Calculated properties

compound & symmetry & case & method & remark & result & measured \\
\hline
Mg$_3$La$_2$O$_6$ & R3m, no. 160 & - & PBEsol & - & hole effective mass (harmonic mean over directions) 2.532 m_e & - \\
fcc Ar & Fm$\bar{3}$m, no. 225 & - & PET-OMat-S+D3(BJ) (machine-learned potential) & - & atomic volume 39 Å³ per atom & - \\
SrCd$_2$Hg$_6$ & Immm, no. 71 & - & AM05 & doubtful: it includes the strain energy of another functional's geometry & E$_{form}$ -0.2 eV/atom & - \\
ordered Mg$_{0.25}$Hg$_{0.5}$Zn$_{0.25}$Te & P$\bar{4}$m2, no. 115 & -1% strain applied along the [001] axis & r2SCAN & - & hole effective mass (harmonic mean over directions) 0.164 m_e; E$_{strain}$ 0.270 meV atom⁻¹; uniaxial stress σ (positive in tension) -0.258 GPa & - \\
Nb2MoIr & P4/mmm & - & LDA & - & N(E) within ~0.2 eV of E$_F$ 0.729 states/eV per atom; Fermi-surface average of v$_F$ 4.147 10⁵ m/s & - \\
Ba$_2$MgN$_6$C$_6$O$_6$ & R$\bar{3}$, no. 148 & - & Hartree-Fock & - & calculated direct band gap 13.40 eV & - \\
LaGeBi2 & P4/mmm & - & PET-OMat-S (machine-learned potential) & without LO-TO splitting & highest phonon wavenumber at q = 0 (without LO–TO splitting) 118 cm⁻¹ & - \\
CdPb$_3$SSe$_3$ & Immm, no. 71 & Imm2 chemical order, 42% hetero-pairs & LDA & doubtful: it includes the strain energy of another functional's geometry & E$_{form}$ -0.5 eV/atom & - \\
Si$_2$CGe & Pmc2$_1$, no. 26 & under biaxial strain of -0.5% in the (100) plane & r2SCAN & - & atomic volume 15 Å³ per atom & - \\
ordered W$_{0.5}$Mo$_{0.5}$SSe & P$\bar{6}$m2, no. 187 & - & r2SCAN+D3(BJ) & - & lattice parameter along the a axis 3.234 Å; c lattice constant 12.68 Å; mass per unit volume 7.255 g/cm3; average nearest-neighbor distance 2.467 Å & - \\
Ca3YPt4 & I4/mmm & -0.75% uniaxial strain along [001] & r2SCAN & - & calculated band gap E$_g$ 0.0 eV & - \\
Ga2AlAs3 & I-4m2 & -1.2% biaxial strain in the (001) plane & PET-OMat-S (machine-learned potential) & - & atomic volume 23 Å³ per atom & - \\
ordered SnS$_{0.25}$Se$_{1.5}$Te$_{0.25}$ & P3m1, no. 156 & - & LDA & - & N(E) within ~0.4 eV of E$_F$ 0.170 states/eV per atom & - \\
Rh$_5$Ag$_3$ & Pmm2, no. 25 & cell parameters taken from Co$_5$Ag$_3$ & PBEsol & - & N(E) within ~0.2 eV of E$_F$ 1.174 states/eV per atom & - \\
MgHg$_2$Te$_3$ & Imm2, no. 44 & - & PBEsol & - & θ$_D$ from elastic constants 145.0 K & - \\
MgY2Cu2 & P4/mbm & - & HSE06 & - & calculated band gap E$_g$ 0.0 eV & - \\
CoPt3Ni2V3 & Imm2 & - & r2SCAN & - & E$_{form}$ 0.1 eV/atom & - \\
ZrMo$_2$O$_8$ & P$\bar{3}$m1, no. 164 & +2% strain applied along the [11$\bar{2}$0] axis & rev-vdW-DF2 & doubtful: the cells may differ in a second way, such as a distortion that only some of them made, so their differences needn't come from the stated change & hole effective mass (harmonic mean over directions) 2.357 m_e; uniaxial stress σ (positive in tension) 0.081 GPa & - \\
C$_{14}$H$_{16}$Cu$_2$N$_8$S$_4$ & P$\bar{1}$, no. 2 & at 1 GPa & PBEsol+DMFT & - & largest screened d-shell local moment in the paramagnetic phase 0.104 Bohr magnetons; largest equal-time local magnetic moment of any d shell 0.432 Bohr magnetons & - \\
C₅H₅ClIAs & P2₁/m & at 3 GPa & r2SCAN+D3(BJ) & without LO-TO splitting & highest phonon wavenumber at q = 0 (without LO–TO splitting) 3213 cm⁻¹ & - \\
YScAu$_2$Sn$_2$ & P3m1, no. 156 & - & HSE06 & doubtful: it includes the strain energy of another functional's geometry & E$_{form}$ -0.8 eV/atom & - \\
W$_2$Pt$_4$CuNi & P4/nmm, no. 129 & - & BEEF-vdW & doubtful: it includes the strain energy of another functional's geometry & E$_{form}$ -0.1 eV/atom & - \\
CsYbSe$_2$ & P6$_3$/mmc, no. 194 & - & r2SCAN & - & atomic volume 31 Å³ per atom & volume = 30.84 Å³/atom (153 K, diffraction) \\
CuAs2O4 & P42/mbc & -1.5% biaxial strain in the (110) plane & r2SCAN+D3(BJ) & - & lattice parameter along the a axis 8.510 Å; c lattice constant 5.451 Å; mass per unit volume 4.669 g/cm3; average nearest-neighbor distance 1.809 Å; shortest bond length from As to its first coordination sphere 1.770 Å; longest As–neighbour distance in the first coordination sphere 1.822 Å & unstrained CuAs2O4 (trippkeite, P42/mbc): a = 8.55 Å, density = 4.49 g/cm³ (single crystal) \\